Simulation summary

r²SCAN gives α-AlLiO2 a volume per atom of 8 A^3/atom. In the lab, AlLiO2 (P41212) shows a volume of 10.43 Å³/atom (345 K, diffraction).
MACE-MPA-0 (machine-learned potential) predicts that W5Ag (Cmmm) (+2% biaxial strain in the (001) plane) has a volume per atom of 17 A^3/atom.
PBEsol predicts that Zn3Mg3S2Se4 (Cm, No. 8) has a volume per atom of 23 A^3/atom.
SCAN+rVV10 gives MgS (F-43m, No. 216) a volume per atom of 22 A^3/atom. As measured, MgS (Fm-3m) has a volume of 17.61 Å³/atom (diffraction).
r²SCAN predicts that BiBa4AsO8 (Cmmm, No. 65) has a volume per atom of 17 A^3/atom.
SevenNet-l3i5 (machine-learned potential) gives CoPt2W (Cmmm, No. 65) a volume per atom of 14 A^3/atom.
rVV10 predicts that HfMoS2Te2 (P3m1) has a volume per atom of 24 A^3/atom.
SCAN gives TlLi3 (Fm-3m, No. 225) (pressurized to 3 GPa) a volume per atom of 16 A^3/atom. In the lab, TlLi3 (Fm-3m) at ambient pressure shows a volume of 18.55 Å³/atom (diffraction).
r²SCAN+D3(BJ)-ATM predicts that TiAgNaRb2Se4 (C222, No. 21) (pressurized to 4 GPa) has a volume per atom of 27 A^3/atom.
HISS gives CuAu-type GaCuSe2 a volume per atom of 22 A^3/atom. Experimentally, GaCuSe2 (I-42d) has a volume of 21.76 Å³/atom (293 K, diffraction).
r²SCAN gives Cu2Mo3 (I4/mmm, No. 139) a volume per atom of 14 A^3/atom.
N12 predicts that SnSe2 (P21) has a volume per atom of 34 A^3/atom. As measured, SnSe2 (P-3m1) has a volume of 25.74 Å³/atom (diffraction).
PET-MAD-S 1.6 (machine-learned potential) predicts that LiK2BiCl6 (R3) (remark: doubtful) has a volume per atom of 28 A^3/atom.
r²SCAN gives ZnMg5O6 (P-3m1, No. 164) a volume per atom of 9 A^3/atom.
vdW-DF3-opt1 predicts that Al2V6C (Immm, No. 71) has a volume per atom of 13 A^3/atom.
AM05 predicts that BaZnO2 (Cmcm) has a volume per atom of 15 A^3/atom. Experimentally, BaZnO2 (P3121) has a volume of 16.84 Å³/atom (diffraction).
r²SCAN predicts that 3R delafossite CuYO2 (biaxially strained by +2% in the (11-20) plane) has a volume per atom of 16 A^3/atom.
PET-MAD-S 1.6 (machine-learned potential) gives ordered SnSb0.5As2.5 (Fmm2, No. 42) a volume per atom of 24 A^3/atom.
LDA gives YSH (P6_3/mmc, No. 194) a volume per atom of 14 A^3/atom.
HISS gives VTa5 (P4/mmm, No. 123) (under uniaxial strain of +3% in the [110] direction) a volume per atom of 17 A^3/atom.
PET-OMAD-S (machine-learned potential) predicts that Cd2PbSeTe2 (Cm, No. 8) (under uniaxial strain of -1.5% in the [010] direction) has a volume per atom of 35 A^3/atom.
N12 predicts that NbPt2 (Immm) has a volume per atom of 16 A^3/atom. When NbPt2 (Immm) is measured, the volume is 15.60 Å³/atom (diffraction).
r²SCAN gives Al2In3N2P3 (R3m, No. 160) a volume per atom of 19 A^3/atom.
HSE06 gives Hf2C (P-31m, No. 162) a volume per atom of 16 A^3/atom.
rev-vdW-DF2 predicts that AlAgLi2 (F-43m, No. 216) has a volume per atom of 16 A^3/atom. Experiment gives it a volume of 16.00 Å³/atom (diffraction).
r²SCAN+D3(BJ) predicts that ordered In0.375Ga0.625As (P3m1, No. 156) has a volume per atom of 25 A^3/atom.
HSE06 predicts that Hf3N4 (R-3m) has a volume per atom of 12 A^3/atom. In the lab, Hf3N4 (I-43d) shows a volume of 10.75 Å³/atom (diffraction).
r²SCAN predicts that Au2Pt3PdHf2 (C222, No. 21) has a volume per atom of 17 A^3/atom.
WC predicts that wurtzite CdSe has a volume per atom of 28 A^3/atom. Measurements on it find a volume of 28.05 Å³/atom (diffraction).
r²SCAN gives spinel Ni2GeO4 (pressurized to 16 GPa) a volume per atom of 9 A^3/atom.
BEEF-vdW gives Y2SnN (R-3m) a volume per atom of 21 A^3/atom.
PET-OMat-S (machine-learned potential) predicts that NbPd4 (I4/m) has a volume per atom of 16 A^3/atom.